1. α-VSO5 (P4/n), spins ferromagnetic: GGA-PBEsol maximum site-projected spin moment 0.991 Bohr magnetons
2. low cristobalite (silicon(IV) oxide): GGA-PBE mean atomic volume 15.3 Å3/atom; vs measured: volume = 14.27 Å³/atom (296 K, diffraction)
3. Hf3Zr2C4N (No. 8), -3% biaxial strain parallel to (100), zero out-of-plane strain: GGA-PBEsol (remark: doubtful) energy relative to the unstrained structure 47.38 meV atom⁻¹
4. Al4GeO8 (No. 12): r²SCAN mean first-shell distance ⟨R⟩ for the Al site 1.857 Å
5. In4AlGaSb6 (No. 156), biaxially strained by -1.6% in the (0001) plane: GGA-PBE cell parameter a 4.531 Å, unit cell dimension c 45.36 Å, mass density 5.299 g/cm³, average nearest-neighbor distance 2.765 Å, shortest bond length from Ga to its first coordination sphere 2.697 Å, longest Ga bond length in the first coordination shell 2.741 Å
6. WMn3Co4P4 (No. 6): GGA-PBEsol average DOS within approximately ±0.4 eV of the Fermi level 0.614 states/eV per atom, near-EF spin polarization -8.03 %, maximum site-projected spin moment 2.770 Bohr magnetons
7. rhombohedral perovskite potassium metaniobate, +1.6% biaxial strain parallel to (0001), zero out-of-plane strain: GGA-PBE me* 1.38 m_e
8. TaRuNiCo (Pmmm): GGA-PBEsol net magnetic moment μ 0.21 μB/atom
9. CoNi3B2 (Fmm2), +1.5% biaxial strain in the (001) plane, other dimensions held: DFT-LDA net magnetic moment μ 0.12 μB/atom
10. PbPdO2 (Imma): GGA-PBEsol E_form -0.84 eV atom⁻¹
11. monoclinic hafnium dioxide, biaxially strained by -0.5% in the (100) plane: GGA-PBE mh* (harmonic average over directions) 2.381 m_e, energy relative to the unstrained structure 0.836 meV atom⁻¹, ⟨σ∥⟩ (tension positive) -2.070 GPa
12. BiSb3Se2Te4 (No. 44), under an applied pressure of 0.5 GPa: DFT-LDA theoretical band gap 0.00 eV
13. Ca2Sb (No. 139): GGA-PBEsol B0 37 GPa
14. V2AgO4 (No. 51): PBE+U E_form -2.03 eV atom⁻¹
15. WSe2 (tungsten(IV) selenide), free-standing 2D crystal, at the lattice parameters of WS2: GGA-PBEsol average nearest-neighbor distance 2.506 Å, geometric thickness (center to center of the outermost atoms) 3.451 Å, average distance from the Se site to its 3 nearest neighbors 2.506 Å
16. ZrSiC2 (No. 186): GGA-PBEsol mh* (harmonic average over directions) 0.640 m_e
17. RbLuS2 (No. 166), at the lattice parameters of CsLuS2: GGA-PBE frequency of the lowest Γ-point optical mode (negative values denote imaginary frequencies) 53.47 cm⁻¹, orientationally averaged electronic relative permittivity εr,∞ 4.758, static refractive index n(0) averaged over directions 2.181, birefringence Δn (ne − no) -0.210
18. RhCuAl2 (No. 99): MACE-MPA-0 (machine-learned potential) elastic stiffness constant C11 87.38 GPa, elastic stiffness constant C12 133.8 GPa, elastic stiffness constant C13 80.23 GPa, elastic stiffness constant C33 265.2 GPa, elastic stiffness constant C44 74.04 GPa
19. TiWO4 (No. 65), at the lattice parameters of TiVO4: r²SCAN average DOS within approximately ±0.2 eV of the Fermi level 0.602 states/eV per atom
20. GaSBr (No. 59), -2.4% strain applied along the [010] axis: PBE+D3(BJ) longest S bond length in the first coordination shell 2.482 Å, average strain perpendicular to the loading direction 1.180 %
21. Cu2ZnSnS4 (I-4): r²SCAN mean atomic volume 19.8 Å3/atom; vs measured: volume = 20.02 Å³/atom (293 K, diffraction)
22. SrPbCrNbO6 (No. 216), biaxially strained by -0.75% in the (001) plane: GGA-PBE theoretical band gap 0.65 eV
23. InGa3Sb4 (No. 115): PET-MAD-S 1.6 (machine-learned potential) (remark: without LO-TO splitting) maximum zone-center phonon frequency (no LO-TO splitting) 217 cm⁻¹
24. Zn2SeTe (No. 156), biaxially strained by +0.75% in the (11-20) plane: DFT-LDA energy relative to the unstrained structure 0.976 meV atom⁻¹, ⟨σ∥⟩ (tension positive) 0.847 GPa